Computed values

- Mo1 Ta1 W5(0 1 0) slab [No. 42], 11.2 Å thin film: r2SCAN γ_surf 3.3 J m⁻²
- Al4 Ti2 Y1 [No. 139]: r2SCAN+rVV10 density of electronic states g(E) within roughly 0.4 eV on either side of the Fermi level 0.855 states/eV per atom
- CuMn4GaSe8 [I-4m2], neutral Se vacancy (next to 1 Ga and 3 Mn), 28-atom cell, from the pure elements: HSE06 (remark: doubtful: it includes the strain energy of another functional's geometry) defect formation enthalpy ΔH_f 1.8 eV
- B1 HfN, Rh-on-Hf substitution, 1 of 16 replaced: PBEsol+SOC (remark: doubtful) density of electronic states g(E) within roughly 0.4 eV on either side of the Fermi level 0.401 states/eV per atom, total spin moment m_s of the cell 0.000 μ_B, largest atomic spin magnetic moment 0.000 μ_B
- As1 O1 Y1 [No. 8], F-on-O substitution, 1 of 10 replaced: HSE06 (remark: doubtful) density of electronic states g(E) within roughly 0.4 eV on either side of the Fermi level 0.110 states/eV per atom
- chalcopyrite AgAlS2 [No. 122], Pt-on-Ag substitution, 1 of 8 replaced: TASK total spin moment m_s of the cell 1 μ_B, largest atomic spin magnetic moment 0.593 μ_B
- In1 Nb1 Ti2 [No. 225]: HSE06 density of electronic states g(E) within roughly 0.4 eV on either side of the Fermi level 0.714 states/eV per atom
- FeMn2S4 [Cm], neutral Mn vacancy (4-fold site), 28-atom cell, from the pure elements: r2SCAN (remark: doubtful: it includes the strain energy of another functional's geometry) defect formation enthalpy ΔH_f 1.6 eV
- Ga3 La2 Pd4 Si1 [No. 21], neutral antisite Si on the Ga sublattice (4-fold site), 30-atom simulation cell: r2SCAN density of electronic states g(E) within roughly 0.4 eV on either side of the Fermi level 0.539 states/eV per atom
- Pt2 Sn1 Sr2 [No. 15]: PBEsol density of electronic states g(E) within roughly 0.2 eV on either side of the Fermi level 0.517 states/eV per atom, polycrystalline shear modulus in the Voigt-Reuss-Hill approximation 32.13 GPa, aggregate Young's modulus Y (VRH) 83.93 GPa, VRH Poisson's ratio 0.306, longitudinal sound velocity v_l (polycrystalline) 3.512 km/s, speed of sound (shear waves, polycrystal) 1.856 km/s
- MgTe [R3m], As substituting for Te (site 1 of 3), 1 in 21: vdW-DF-C09 (remark: doubtful: it includes the strain energy of another functional's geometry) substitution energy 2.1 eV
- Sc2ZrCoCu2Al3 [Amm2], neutral Cu-on-Sc antisite, 36-atom cell, from the pure elements: HSE06 (remark: doubtful: it includes the strain energy of another functional's geometry) defect formation enthalpy ΔH_f 1.8 eV
- Pd3 Rb2 S4 [No. 70]: r2SCAN calculated E_gap 1.5 eV
- Na4 Ni1 O6 Te1 [No. 2]: HSE06 lattice constant a 5.402 Å, length of lattice vector b 5.664 Å, unit cell dimension c 9.558 Å; vs experimental value: a = 5.405, b = 5.668, c = 9.565 Å (293 K, X-ray diffraction, on the paper's own axes)
- Ag1 Cu2 [No. 8], neutral Ag monovacancy (site 1 of 3), Cu-rich limit, 36-atom supercell: PBEsol defect formation enthalpy ΔH_f 1.2 eV
- Cu1 Ga3 Ir4 [No. 139], neutral antisite Cu on the Ga sublattice (8-fold site), 32-atom simulation cell: MS0 density of electronic states g(E) within roughly 0.4 eV on either side of the Fermi level 0.555 states/eV per atom
- Zr4Mo4CN7 [Pm], neutral Mo vacancy (site 3 of 4), 32-atom cell, from the pure elements: WC (remark: doubtful: it includes the strain energy of another functional's geometry) defect formation enthalpy ΔH_f 1.9 eV
- Br6 Cd1 Mn2, neutral Br monovacancy in a sheet, 36-atom simulation cell: r2SCAN total spin moment m_s of the cell 39 μ_B, largest atomic spin magnetic moment 4.470 μ_B
- Mg1 S2 Zn1(11-20) slab [No. 156], 5.8 Å thin film: HSE06 CBM depth below vacuum 2.8 eV
- In3AlN2As2 [Pm], neutral As-on-In antisite (site 2 of 6), 32-atom cell: GAM density of electronic states g(E) within roughly 0.4 eV on either side of the Fermi level 0.090 states/eV per atom
- Co4 Ga3 Zn1(10-10) slab [No. 166], 5.8 Å thin film: HSE06 magnetic moment per atom 0.8 μB per atom
- LiRhZn [Pm]: r2SCAN average volume per atom 13 Å3/atom
- Mn6Fe6CoNi2 [Cm]: r2SCAN (remark: doubtful: the cell isn't fully relaxed) average volume per atom 13 Å3/atom
- Al3 Ti1 [No. 139], Nb-on-Al substitution (site 3 of 5), dopant: Nb, 4.17%: TM density of electronic states g(E) within roughly 0.4 eV on either side of the Fermi level 0.426 states/eV per atom
- Ir1 Si1(0 1 0) slab [No. 14], 11.4 Å thin film: HISS E_vac − E_F 4.8 eV; vs experimental value: Ir1 Si1 (Pnma): work function = 5.08 eV (photoemission in UHV)
- Hf1 Se1 Te1 [No. 11], two-dimensional structure, 2L: MS-PBEl E_vac − E_F 4.8 eV
- YScPt2 [Fm-3m], (110) surface, 4.8 Å film: r2SCAN+SOC (remark: doubtful) density of electronic states g(E) within roughly 0.2 eV on either side of the Fermi level 0.720 states/eV per atom
- Ga1 In1 N2 Sc4 [No. 187], neutral In monovacancy, 32 atoms per supercell, pure elements as reference: r2SCAN (remark: doubtful) defect formation enthalpy ΔH_f 2.2 eV
- K2 P3 [No. 70], neutral K monovacancy (10-fold site), 40-atom simulation cell: r2SCAN total spin moment m_s of the cell 1 μ_B, largest atomic spin magnetic moment 0.087 μ_B
- Cd5 Hg2 Mg1 Te8 [No. 6]: r2SCAN average volume per atom 35 Å3/atom
- Ba1 Ca1 Pt1(1 0 0) slab [No. 129], 11.8 Å thin film: optPBE-vdW E_vac − E_F 2.9 eV
- B1 Mg2 Pt6 [No. 225], Cd-on-Mg substitution, 1 of 8 replaced: optB86b-vdW (remark: doubtful: it includes the strain energy of another functional's geometry) substitution energy 1.5 eV